DFT results

trigonal CsSc2S3 in P-3m1 by r2SCAN+rVV10 -> area-averaged γ of the equilibrium crystal shape (ECS) 0.52 J m-2, fraction of the Wulff shape covered by the predominant {hkl} family 81 %, equilibrium morphology flatness 1.22, elongation of the equilibrium crystal shape 1, equilibrium crystal shape (ECS) sphericity Ψ 0.84, E_f of a 5 nm nanoparticle -1.952 eV per atom
monoclinic Ba2Sr2HfZr3O12 in Pm by DFT-r2SCAN -> volume 14 Å³ per atom
orthorhombic Cs3SbO3(O2) in P2_12_12_1, no spin by DFT-r2SCAN -> volume 23 Å³ per atom
rhombohedral SrCu2Al in R-3m by DFT-r2SCAN -> net magnetization 0.0 Bohr magnetons per atom
orthorhombic LiAl7As6S2 in Pbam by r2SCAN+rVV10 -> crystallographic density Dx 3.33 g/cm3, energy above the lowest-energy combination of other phases 22 meV per atom, cohesive energy Ec 4.07 eV per atom
La12UIr5O36 in P-1 by DFT-HSE06 -> calculated energy band gap 1.9 eV
tetragonal CrMoO4 in I4_1md by r2SCAN+U -> highest magnetic moment on any atom 2.41 μB, E(lowest non-FM order) − E(FM) 18 meV per magnetic atom
rhombohedral Ba3Lu4O9 in R32 by DFT-r2SCAN -> calculated energy band gap 3.6 eV; vs lab value: Ba3Lu4O9 (R3): band gap = 5.64 eV (powder, diffuse reflectance)
monoclinic Mo6GaSi11 in P2_1/m by DFT-r2SCAN -> ΔHf -0.4 eV per atom
tetragonal IrPt3Si2 in I-42d by DFT-r2SCAN -> ΔHf -0.8 eV per atom
monoclinic Ge2B2O5 in C2/c, N dopant on an O site (N_O) by the study of a defect (r2SCAN+rVV10, against HSE06's band edges, with one trapped carrier's self-interaction removed) -> energy of formation of the defect with the Fermi energy at the gap centre, in the growth limit that favours it 1.30 eV
tetragonal Mg3Sc4O6N2 in I4/mmm by DFT-HSE06 -> calculated lowest direct bandgap 2.60 eV
Na2Th8(CN2)5N8 in R-3m by DFT-HSE06 -> calculated lowest direct bandgap 3.14 eV
monoclinic Fe3CrV4O16 in C2 by r2SCAN+U -> bulk modulus B0 151 GPa
orthorhombic FrBO2 in Pnma by r2SCAN+rVV10 -> bulk modulus B0 38 GPa
monoclinic Zn8Ta7O24(HCO3) in Pm by r2SCANh -> volume 13 Å³ per atom
Cs2Sr3Ti4O11(OH)2 in Fmm2 by r2SCAN+rVV10 -> calculated energy band gap 2.7 eV
MgGaAlON2 in Cmc21 by DFT-r2SCAN -> net magnetization 0.0 Bohr magnetons per atom
tetragonal Rh2Pd2Be3 in I4mm by DFT (LDA) -> volume 11 Å³ per atom
W3Te2Se4 in Cm by DFT-HSE06 -> calculated energy band gap 1.5 eV
cubic GdBi3O6 in Ia-3 by DFT-r2SCAN -> crystallographic density Dx 8.73 g/cm3, cohesive energy Ec 4.61 eV per atom
orthorhombic Na3HI2 in Pnma by derived from HSE06, and from the study of self-trapping (r2SCAN+rVV10, with the carrier's self-interaction removed), with any spin-orbit correction -> calculated band gap (including any spin-orbit correction) minus the self-trapped hole level depth 2.44 eV
Ca14Ti13H4O38 in Pm by r2SCAN+U -> ΔHf -3.2 eV per atom
tetragonal KSr2Y2Ge2O8(AsO4) in I4_1/acd by DFT-HSE06 -> volume 14 Å³ per atom
orthorhombic KC3H in Imma by DFT-HSE06 -> calculated energy band gap 0.0 eV
orthorhombic ordered Mg0.5Zn0.5As2 in P222_1, (1 1 1)-oriented surface by DFT-r2SCAN (remark: perhaps lowered by a distortion) -> surface energy per unit area 0.6 J m-2
trigonal NaMgAlB26C6N20 in P312 by DFT-r2SCAN -> rigidity modulus 83 GPa, elastic modulus 202 GPa
tetragonal V7Mn6Fe2 in I4/mmm, (1 0 5)-oriented surface by DFT-r2SCAN -> surface energy per unit area 2.5 J m-2
hexagonal NaGa2Hf2N5 in P6_3mc by DFT-r2SCAN -> net magnetization 0.0 Bohr magnetons per atom
zinc-blende CdTe in F-43m by r2SCAN+rVV10 -> electron DOS mass 0.09 m₀, DOS effective mass md* for holes 1.68 m₀, minimum CB to CB+1 separation ΔE_min around the CBM 3.71 eV, electron effective mass in the lightest direction 0.10 m₀, m*e along the heaviest axis 0.10 m₀, energy of the lowest opposite-spin conduction state above the conduction band minimum 0.00 eV; vs lab value: electron mass = 0.096 m_e
orthorhombic Th3UC4 in Cmmm by DFT-r2SCAN -> ΔHf -0.4 eV per atom
orthorhombic silicon diselenide in Fdd2 by r2SCAN+D4 -> net magnetization 0.0 Bohr magnetons per atom